Computed values

Within PW91, lutetium orthotantalate (LuTaO$_4$) (P2$_1$, #4) is found to have a computed smallest valence-to-conduction band gap at the same k-point of 3.233 eV.
SnGeSi$_2$O$_8$ (Pmmm, #47) was studied in HSE06+D3(BJ), where its computed smallest valence-to-conduction band gap at the same k-point equals 4.271 eV.
Si$_5$GeN$_8$ (Pm, #6) was studied in PBEsol, where its computed smallest valence-to-conduction band gap at the same k-point equals 4.204 eV.
An atomically thin sheet of SnCdBi$_4$Te$_8$ was studied in r2SCAN, where its computed smallest valence-to-conduction band gap at the same k-point equals 0.517 eV.
strontium zirconium trioxide (SrZrO$_3$) (Amm2, #38) was studied in r2SCAN+rVV10, where its computed smallest valence-to-conduction band gap at the same k-point equals 4.277 eV.
Within HSE06@PBE, LiTlCl$_3$ (Fm$\bar{3}$m, #225) (remark: doubtful: differences from other cells or methods may come from unequal k-meshes, smearings or other settings) is found to have a computed smallest valence-to-conduction band gap at the same k-point of 2.106 eV.
Experiment gives unstrained BaTiO3 (tetragonal, P4mm) a smallest direct gap of 3.13 eV (single crystal, 298 K, from k^2 extrapolation, optical absorption edge). rhombohedral barium metatitanate ([0001], [11$\bar{2}$0] shear strain component = +3%) was studied in GW (G0W0@LDA), where its computed smallest valence-to-conduction band gap at the same k-point equals 4.705 eV.
CdZnS$_2$ (P$\bar{6}$m2, #187) (initial space group Amm2) was studied in PBE, where its computed smallest valence-to-conduction band gap at the same k-point equals 0.913 eV.
Al$_3$InN$_4$ (P6$_3$mc, #186) (biaxially strained by +1% in the (0001) plane) was studied in PBEsol, where its computed smallest valence-to-conduction band gap at the same k-point equals 2.544 eV.
Within PBE+D3, ZnSnO$_2$ (P4/nmm, #129) is found to have a computed smallest valence-to-conduction band gap at the same k-point of 1.454 eV.
In the lab, Zn0.75Mg0.25S (alloy, P63mc) shows a band gap of 3.95 eV (film, 300 K, optical transmission). MgZn$_3$S$_4$ (Pmm2, #25) was studied in PBE, where its computed smallest valence-to-conduction band gap at the same k-point equals 2.272 eV.
An atomically thin sheet of diantimony trisulfide (Sb$_2$S$_3$) (biaxially strained in plane by +2.25%) was studied in PBEsol, where its computed smallest valence-to-conduction band gap at the same k-point equals 1.189 eV.
Within PBE0, β-indium triiodide is found to have a computed smallest valence-to-conduction band gap at the same k-point of 3.638 eV.
As measured, unstrained GaN (2H, P63mc) has a band gap of 3.44 eV (direct). Within GW (G0W0@PBEsol), gallium mononitride (GaN) (biaxially strained by -1% in the (0001) plane) is found to have a computed smallest valence-to-conduction band gap at the same k-point of 3.227 eV.
In experiments on Sb2O3 (Pccn), the optical gap is 3.32 eV (taking the transition as direct, at an unstated temperature, by diffuse reflectance, on a powder). Within rev-vdW-DF2, Sb2O3 (Fd-3m) (+1% biaxial strain in the (001) plane, other dimensions held) is found to have a computed smallest valence-to-conduction band gap at the same k-point of 3.226 eV.
antifluorite Rb2Te (Fm-3m) was studied in GW (G0W0@PBE), where its computed smallest valence-to-conduction band gap at the same k-point equals 3.567 eV.
Within PBE+SOC, Cs$_2$HgS (Fm$\bar{3}$m, #225) is found to have a computed smallest valence-to-conduction band gap at the same k-point of 1.882 eV.
Within GW (G0W0@LDA), tetragonal lead(II) titanate (P4mm, #99) (biaxially strained by -1.2% in the (100) plane) is found to have a computed smallest valence-to-conduction band gap at the same k-point of 4.243 eV.
Within r2SCANh, Hg$_2$STe (P3m1, #156) (remark: doubtful: the k-mesh, or the interpolation on it, may be too coarse) is found to have a computed smallest valence-to-conduction band gap at the same k-point of 0.273 eV.
Within GLLB-SC, Ga$_3$AlP$_3$As (Cm, #8) (biaxially strained by +2.4% in the (001) plane) is found to have a computed smallest valence-to-conduction band gap at the same k-point of 2.017 eV.
AgLaNCl (R3m, #160) (biaxially strained by +3% in the (0001) plane, cell otherwise fixed) was studied in PBEsol, where its computed smallest valence-to-conduction band gap at the same k-point equals 2.074 eV.
Within SCAN, In$_3$Ga$_2$AlAs$_6$ (Cm, #8) is found to have a computed smallest valence-to-conduction band gap at the same k-point of 0.267 eV.
Within PBE0, KTaS$_3$ (R3m, #160) (P = 2 GPa) is found to have a computed smallest valence-to-conduction band gap at the same k-point of 2.989 eV.
Within PBE, BaMgF2I2 (Cm) is found to have a computed smallest valence-to-conduction band gap at the same k-point of 2.710 eV.